Simulation summary

Ga2Al3P4As in R3m | r2SCAN | lowest optical phonon at the zone centre (negative if imaginary): 59.34 cm⁻¹ | mean electronic relative permittivity: 8.349 | long-wavelength refractive index (mean over directions): 2.889 | birefringence (extraordinary less ordinary index): -0.004
Ni$_{2}$PCl in P$\bar{4}$m2, +2% biaxial strain in the (001) plane | PBE | energy relative to the unstrained cell: 3.327 meV/atom | mean in-plane stress, positive in tension: 1.781 GPa
Hf$_{3}$ZrO$_{8}$ in Pmm2 | r2SCAN (remark: doubtful: the result may have an error that comes from the set-up or the analysis) | mean electron effective mass: 1.09 m_e
Ni$_{4}$GeSi$_{3}$ in P2$_{1}$, at 8 GPa | PBEsol | density of states within about 0.4 eV of the Fermi level: 0.264 states/eV per atom
Cd$_{3}$Zn$_{3}$S$_{5}$Se in Cm, +0.5% biaxial strain in the (001) plane | PBE0@PBE | calculated band gap: 3.1 eV
Co4Pd3Ni in Amm2 | PET-OMat-S (machine-learned potential) | shear modulus (Hill average): 72.28 GPa | Young's modulus (Hill average): 190.7 GPa
LuIn$_{3}$ in Pm$\bar{3}$m | PET-OMAD-S (machine-learned potential) | longitudinal speed of sound in a polycrystal: 3.095 km/s | transverse speed of sound in a polycrystal: 1.462 km/s | elastic Debye temperature: 171.7 K; vs experiment: Debye temperature 151 K (AuCu3 type, single crystal, Bloch-Grüneisen fit to resistivity)
vacancy-ordered double perovskite rubidium hexachlorotellurate, -3.6% biaxial strain in the (001) plane | GLLB-SC | hole mass (harmonic mean over directions): 1.885 m_e
ScPb2NbO6 in Pmm2, +0.8% uniaxial strain along [010] | r2SCAN | volume: 14 Å³/atom
antifluorite rubidium selenide in Fm$\bar{3}$m | PET-OMAD-S (machine-learned potential) | volume: 42 Å³/atom; vs experiment: volume 42.97 Å³/atom (diffraction)
WMoO$_{6}$, free-standing 2D crystal, +1.5% biaxial strain in its plane | HSE06 (remark: doubtful) | ionization energy: 9.0 eV
SnGeTe$_{2}$ in P4/mmm, +3% biaxial strain in the (001) plane | PET-OMat-S (machine-learned potential) | volume: 32 Å³/atom
ScYO$_{3}$ in R32 | SevenNet-l3i5 (machine-learned potential) | formation energy: -3.5 eV/atom
Bi3SbTe6, sheet | HSE06@PBE | ionization energy: 5.4 eV
VNbO4 in Pmmm, +1.5% biaxial strain in the (001) plane | PBE | longest distance from O to its first shell of neighbours: 2.064 Å | strain normal to the (001) plane: -0.717 %
Sr$_{3}$ZrRuO$_{7}$ in I4mm | r2SCAN (remark: doubtful: it includes the strain energy of another functional's geometry) | formation energy: -2.8 eV/atom